According to r2SCAN, ordered In<sub>0.5</sub>Al<sub>0.5</sub>N (Pna2<sub>1</sub>) (+2% uniaxial strain along [010]) has a lattice constant a of 5.674 angstrom, a unit-cell parameter b of 6.780 angstrom, a lattice parameter c of 5.338 angstrom, a mass density of 5.494 g/cm^3, a mean nearest-neighbour distance of 1.960 angstrom and a shortest N–neighbor distance in the first coordination shell of 1.890 angstrom. At the PBEsol level, hexagonal lithium phosphide (+1% biaxial strain in the (0001) plane) shows a lattice constant a of 4.272 angstrom, a lattice parameter c of 7.551 angstrom, a mass density of 1.442 g/cm^3, a mean nearest-neighbour distance of 2.490 angstrom, a shortest P–neighbor distance in the first coordination shell of 2.466 angstrom and a maximum distance from P to its first-shell neighbors of 2.768 angstrom. Experiment gives unstrained Li3P (Na3As type, P63/mmc) a = 4.273, c = 7.594 Å. Experiment gives unstrained Li3P (hexagonal, P63/mmc) a density of 1.44 g/cm³ (calculated from X-ray cell). According to PBEsol, Sc3Si2N3O4 (I-4m2) has a harmonic mean of the directional hole effective masses of 1.072 m_0. At the PBE level, ordered CaSe<sub>0.5</sub>Te<sub>0.5</sub> (R-3m) shows a lattice constant a of 4.365 angstrom, a lattice parameter c of 21.48 angstrom, a mass density of 4.031 g/cm^3, a mean nearest-neighbour distance of 3.059 angstrom, a shortest Ca–neighbor distance in the first coordination shell of 3.025 angstrom and a maximum distance from Ca to its first-shell neighbors of 3.160 angstrom. At the rigid-ion Morse (force field) level, ordered Mg<sub>0.25</sub>Zn<sub>0.75</sub>O (Cm) (at 2.5 GPa) shows a volume per atom of 12 A^3/atom. According to LAK, O6 Pb2 Sn1 Zr1 (Amm2) has a conduction-band effective mass of 0.34 m_0. According to revPBE+U, Fe1 O6 Ru1 Sr2 (P4/mmm) (+1.5% uniaxial strain along [110]) (remark: doubtful: the cell isn't fully relaxed) has a DOS within ~0.2 eV of E<sub>F</sub> of 0.298 states/eV per atom, a spin polarization around the Fermi energy of 18.19 %, a maximum site-projected spin moment of 4.254 μ_B, a strain energy per atom of 3.441 meV/atom and a uniaxial stress (tension positive) of 1.686 GPa. According to optB86b-vdW, CsGeI3 (R3m) (-1% biaxial strain in the (11-20) plane) has a calculated E<sub>gap</sub> of 0.7 eV. In the lab, unstrained CsGeI3 (R3m) shows a band gap of 1.6 eV. According to PBEsol, Hg3 Mg3 Se1 Te5 (P3m1) (remark: doubtful: the gap is so narrow that the bands may be inverted) has a conduction-band effective mass of 0.04 m_0. At the PBE level, pyrochlore iridate Nd<sub>2</sub>Ir<sub>2</sub>O<sub>7</sub> shows a lattice constant a of 10.41 angstrom, a mass density of 9.238 g/cm^3, a mean nearest-neighbour distance of 2.094 angstrom, a shortest Nd–neighbor distance in the first coordination shell of 2.254 angstrom and a maximum distance from Nd to its first-shell neighbors of 2.530 angstrom. Experimentally, Nd2Ir2O7 (Fd-3m) has a = 10.359 Å (cubic pyrochlore, 4 K, neutron powder diffraction refinement). At the PBE level, ordered Ni<sub>3</sub>Ge<sub>0.5</sub>Si<sub>0.5</sub> (P4/mmm) (-1% uniaxial strain along [001]) shows a strain energy per atom of 0.627 meV/atom and a uniaxial stress (tension positive) of -1.848 GPa. At the PBE level, IrCu2NiAl4 (Pmm2) shows a DOS within ~0.2 eV of E<sub>F</sub> of 0.328 states/eV per atom. At the PBEsol level, ordered Ga<sub>0.5</sub>Al<sub>0.5</sub>N (R3m) (+1% biaxial strain in the (11-20) plane) shows a lattice strain Δd/d<sub>0</sub> of the (11-20) planes of -0.512 %. According to GW (G₀W₀@PBE), Al3 O6 Sc1 (R3) (+3.6% uniaxial strain along [0001]) has a calculated E<sub>g</sub> (direct) of 8.225 eV. At the PBE level, B1 Fe2 Sb1 (P2<sub>1</sub>) (+1.5% biaxial strain in the (001) plane) shows a maximum distance from Fe to its first-shell neighbors of 2.204 angstrom and a lattice strain Δd/d<sub>0</sub> of the (001) planes of -1.549 %. According to PBEsol, BaSb2 (P21/m) has a DOS within ~0.2 eV of E<sub>F</sub> of 0.200 states/eV per atom. At the SCAN level, ordered Sn<sub>0.5</sub>Ge<sub>0.5</sub>Te (Pmc2<sub>1</sub>) (remark: doubtful: the gap is so narrow that the bands may be crossed or inverted) shows a calculated E<sub>g</sub> (direct) of 0.457 eV. At the optB88-vdW level, Pb4 S2 Se1 Te1 (P2/m) (-1% biaxial strain in the (001) plane) shows a volume per atom of 30 A^3/atom. At the SevenNet-0+D3(BJ) (machine-learned potential) level, HfSn3O8 (C222) (-2.25% biaxial strain in the (001) plane) shows a strain energy per atom of 6.852 meV/atom and a mean in-plane normal stress in the tension-positive convention of -3.508 GPa. At the PBEsol level, Mo1 N1 Ti1 (I-4m2) (+1% uniaxial strain along [001]) shows a volume per atom of 12 A^3/atom. At the PBE level, ordered Ge<sub>0.5</sub>Si<sub>0.5</sub>O<sub>2</sub> (Cmmm) (+1.6% uniaxial strain along [100], other dimensions held) shows a calculated E<sub>gap</sub> of 2.9 eV. At the HSE06@PBE level, S3 Sn1 Sr1 (R3m) shows a calculated E<sub>g</sub> (direct) of 1.016 eV. According to PBE, antiperovskite Ca3SnO (Pm-3m) has a lattice constant a of 4.838 angstrom, a mass density of 3.738 g/cm^3, a mean nearest-neighbour distance of 2.620 angstrom, a shortest O–neighbor distance in the first coordination shell of 2.419 angstrom and a maximum distance from O to its first-shell neighbors of 2.419 angstrom. When Ca3SnO (Pm-3m) is measured, a = 4.827 Å (single crystal, 295 K, single-crystal X-ray diffraction). At the LDA level, Al1 O5 Sc1 Zr1 (Amm2) (at 6 GPa) shows a harmonic mean of the directional hole effective masses of 1.565 m_0. According to PBE, W2MoReTe8 (Pm) (+1.6% biaxial strain in the (001) plane) has a DOS within ~0.4 eV of E<sub>F</sub> of 0.415 states/eV per atom. At the r2SCAN level, Ge1 O8 Si1 Sn2 (Imm2) shows a lattice constant a of 6.423 angstrom, a unit-cell parameter b of 6.461 angstrom, a lattice parameter c of 5.992 angstrom, a mass density of 6.225 g/cm^3 and a mean nearest-neighbour distance of 1.858 angstrom. According to vdW-DF-cx, MgZnO2 (Cm) has a volume per atom of 12 A^3/atom. At the PBE level, Fe1 Ni1 O2 (P4/mmm) (-2.25% biaxial strain in the (001) plane, other dimensions held) shows a magnetic moment per atom of 1.5 Bohr magnetons per atom. At the PBE level, ordered NiGe<sub>0.5</sub>Si<sub>0.5</sub> (P2<sub>1</sub>) shows a DOS within ~0.2 eV of E<sub>F</sub> of 0.367 states/eV per atom. According to PET-OMat-S (machine-learned potential), ordered Cd<sub>0.5</sub>Zn<sub>0.5</sub>O (R3m) (+1% uniaxial strain along [0001]) has a minimum optical phonon frequency ω<sub>min</sub> at the Γ point (imaginary modes negative) of 66.84 1/cm. According to MACE-MPA-0 (machine-learned potential), Rb3BrI2 (P-3m1) has a volume per atom of 48 A^3/atom. According to SCAN, Ag1 Na4 Tl3 (P-4m2) (remark: doubtful) has a DOS within ~0.2 eV of E<sub>F</sub> of 0.377 states/eV per atom.